Simulation summary

We ran DFT (r2SCAN) on CuHg2AlS4 in I-4 and found that its V/N is 21.8 A^3/atom.
When a (010) slab of fergusonite gadolinium niobate is calculated with DFT (r2SCAN), the ionisation energy is 7.62 eV.
We ran DFT (r2SCAN) on KCuTiSe3 in Cmcm and found that its volumetric mass density is 4.70 g/cc, its signed distance to the hull of all other phases (positive above) is 29 meV atom⁻¹ and its cohesion energy is 3.97 eV per atom.
We ran DFT (r2SCAN) on a (102) slab of MnIrSi in Pnma, No. 62 and found that its surface formation energy is 2.06 J/m².
We ran the Boltzmann equation for a metal (on r²SCAN's electron-phonon coupling, with PBEsol's spin-orbit correction) on SbTeSe₄ in P2/m, No. 10 and found that its electron MFP at 300 K (r²SCAN, incl. SOC correction if any) is 1.8 nm, its resistivity due to phonon scattering at 300 K, calculated with the r2SCAN functional and any correction for spin-orbit interaction is 212.06 micro-ohm cm, its r2SCAN resistivity of a square wire of width 8 nm at 300 K, including any spin-orbit correction is 218.3 micro-ohm cm, its τ_Drude (300 K, r2SCAN, SOC-corrected where applicable) is 4.0 fs, its ρ_max/ρ_min over crystal directions is 1.59 and its phonon-limited resistivity along the most conductive direction at 300 K is 184.99 micro-ohm cm.
When Sc4GeTe3 in R3m is calculated with r²SCAN+rVV10, the shear modulus G is 44 GPa and the elastic modulus is 108 GPa.
We ran DFT (r2SCAN) on CaCu₂Si in P2₁/c, No. 14 and found that its ΔHf is -0.31 eV per atom.
When Zr₃TiN₄ in R3̄m, No. 166 is calculated with isotropic Eliashberg theory in r²SCAN, the superconducting critical temperature Tc from the isotropic Eliashberg equations is 13.2 K.
When a (105) slab of BaNi₂P₂ in I4/mmm, No. 139 (non-spin-polarized) is calculated with DFT (r2SCAN), the surface formation energy is 0.78 J/m².
When MoSi2-type OsAl₂ is calculated with DFT (r2SCAN), the optical dielectric constant calculated with r2SCAN is 15.39.
When Ga₈O₅(BO₄)(BO₃)₃ in Cm, No. 8 is calculated with DFT (r2SCAN), the magnetic moment per atom is 0.00 Bohr magnetons per atom.
We ran Boltzmann equation in the hybrid HSE06 on kesterite Ag₂ZnSnTe₄ and found that its relative coherence contribution to the lattice thermal conductivity at 300 K (BTE, HSE06) is 3.93 %, its ratio of maximum to minimum directional lattice thermal conductivity at 300 K from the Boltzmann transport equation with HSE06 is 1.09, its lowest directional lattice thermal conductivity at 300 K from the Boltzmann transport equation with HSE06 is 1.78 W/mK, its average phonon broadening relative to mode frequency at 300 K from the BTE with the HSE06 hybrid functional is 3.28 % and its directionally averaged HSE06 κL at 300 K is 1.89 W/mK.
We ran DFT (PBEsol) on Ca₃ZnO in I4/mcm, No. 140 and found that its bulk resistivity at room temperature is 47.5 micro-ohm cm.
When LaAsO₃ in P2₁/m, No. 11 is calculated with evGW0, the calculated bandgap is 5.28 eV.
When Na6Ni3MnSb2O12 in P2 is calculated with r²SCAN+U, with HSE06's ε∞, the maximum thickness-mode coupling k_t² for longitudinal bulk acoustic waves is 0.0 %, the highest longitudinal piezoelectric g constant is 6.5 mV m/N, the maximum piezoelectric energy-harvesting FOM (e31,f)²/(ε_0ε_r) is 0.1 GPa and the k²_max (thickness-shear mode) is 0.1 %.
When MnP-type nickel monosilicide is calculated with DFT (r2SCAN), the compression modulus is 181 GPa. When NiSi (Pnma) is measured, the bulk modulus is 165 GPa (powder, 300 K, synchrotron X-ray diffraction in a diamond anvil cell).